compound; space group; case; method; remark; result; measured
CaBGeP (100) surface; P4/nmm; 8.0 Å thick layer; DFT (PBEsol); -; E_surf 0.7 J m⁻²; -
Ga3Al2P5 (11-20) surface; R3m; 5.8 Å thick layer; DFT (PBEsol); -; calculated minimum direct band gap 0.561 eV; -
HfZrCN; P4/mmm; neutral vacancy on the Hf sublattice, 32-atom cell, μ_i = μ_i(pure element); DFT (PBEsol); -; E_f 5.0 eV; -
InGa2Al2As5 (11-20) surface; R3m; 4.1 Å thick layer; PET-MAD-S 1.6+D3(BJ) (machine-learned potential); -; E_surf 0.7 J m⁻²; -
NbMoPd2Si2; Pmn21; -; PET-OMat-S (machine-learned potential); -; bulk modulus 194 GPa; -
WVS4; P-6m2; -; PBE+D3(BJ); -; "cell length a 3.146 Å; c 11.84 Å"; -
Ba3SrSn4O12; P-42m; -; DFT (PBE); doubtful; hole effective mass m_h* harmonically averaged over directions 1.728 mₑ; -
Ag2GeS3; Cmc21; -; AM05; doubtful: it includes the strain energy of another functional's geometry; formation enthalpy -0.2 eV per atom; formation enthalpy = -198 kJ/mol (298 K, EMF)
LiSc3; Immm; -; DFT (PBEsol); -; average distance from Li to its 12 nearest neighbors 3.160 Å; -
Ta2W2S7Se; P3m1; neutral Se-on-S antisite defect (site 7 of 7), 36-atom cell, μ_i = μ_i(pure element); PBE+D3(BJ); -; E_f 0.6 eV; -
Ga5PN3As; Cm; -; DFT (PBE); -; "calculated density 5.372 g cm⁻³; average nearest-neighbor distance 2.069 Å; cell length a 11.76 Å; lattice parameter b 3.515 Å; c 8.600 Å; cell angle beta (conventional cell) 120.3 deg"; -
Sn2Ge4Se3Te3 (010) surface; Cm; 6.3 Å thick layer; HSE06@PBE; -; ionization energy 4.9 eV; -
ZrSb; P213; -; PET-MAD-S 1.6 (machine-learned potential); -; V/N 23 Å3/atom; -
InAl2GaAs2Sb2; Pm; -; RPBE; doubtful: it includes the strain energy of another functional's geometry; formation energy referenced to the Pm phases of InGa3As2Sb2 and InAl3As2Sb2 0.011 meV/atom; -
In2GaSe2S; Cm; -; PBE+D3(BJ); -; mean layer spacing 8.128 Å; -
ZrCuSiAs (100) surface; P4/nmm; 5.5 Å thick layer; DFT (PBEsol); -; E_surf 1.9 J m⁻²; -
CoNi2Si6; Immm; neutral vacancy on the Si sublattice (next to 2 Co and 2 Ni), 36-atom cell, μ_i = μ_i(pure element); DFT (PBEsol); -; E_f 2.1 eV; -
Ca3SnH2 (110) surface; Cmcm; 13.8 Å thick layer; DFT (PBEsol); -; "distance between the top and bottom atomic planes of the slab 12.58 Å; minimum nearest-neighbour distance 2.165 Å"; -
α-Ti (0001) surface; -; 18.6 Å thick layer; DFT (PBE); -; D(E) averaged from about 0.2 eV below to about 0.2 eV above E_F 1.407 states/eV per atom; -
CdHg3Zn4Se8; R3m; -; DFT (PBE); -; formation enthalpy -0.5 eV per atom; -
Al8C3Si2Ge; Cm; -; DFT (PBEsol); doubtful: it includes the strain energy of another functional's geometry; formation enthalpy 0.2 eV per atom; -
InAlGa2AsPSb2; Cm; -; SevenNet-l3i5 (machine-learned potential); -; V/N 27 Å3/atom; -
rutile-type WO2 (001) surface; -; 8.0 Å thick layer; DFT (PBE); doubtful: it includes the strain energy of another functional's geometry; E_surf 1.6 J m⁻²; -
CaCdZn4Ge2; R-3m; neutral vacancy on the Ge sublattice, 32-atom cell, μ_i = μ_i(pure element); PET-MAD-S 1.6 (machine-learned potential); -; E_f 0.9 eV; -
TeO2; P43212; neutral O vacancy, 24-atom cell, Te-rich; PET-OMAD-S (machine-learned potential); -; E_f 1.1 eV; -
WTe2; Pmn21; ultrathin sheet, N = 3 layers; DFT-LDA; doubtful: the result may have an error that comes from the set-up or the analysis; vacuum work function 4.7 eV; WTe2 (Pmn21): work function = 4.9 eV ((001) face, laser ARPES)
V2HfSi (110) surface; Fm-3m; 4.3 Å thick layer; MACE-MPA-0 (machine-learned potential); -; E_surf 1.6 J m⁻²; -
MnPS3; -; sheet; WC; not the ground state; net magnetization 0.9 μ_B/atom; -
InAlN2 (11-20) surface; P3m1; 9.9 Å thick layer; PBE+D3; doubtful: it includes the strain energy of another functional's geometry; E_surf 1.5 J m⁻²; -
MgZnF4; Cmmm; biaxially strained by -2% in the (001) plane (tetragonal {001}); DFT (PBE); -; "cell length a 6.568 Å; lattice parameter b 6.591 Å; c 3.186 Å"; -
SnMoS4; Cm; ultrathin sheet, 1-layer slab; PBE+D3(BJ); -; D(E) averaged from about 0.2 eV below to about 0.2 eV above E_F 0.362 states/eV per atom; -
BaSrBi (100) surface; Imm2; 7.7 Å thick layer; DFT (PBEsol); -; vacuum work function 2.5 eV; -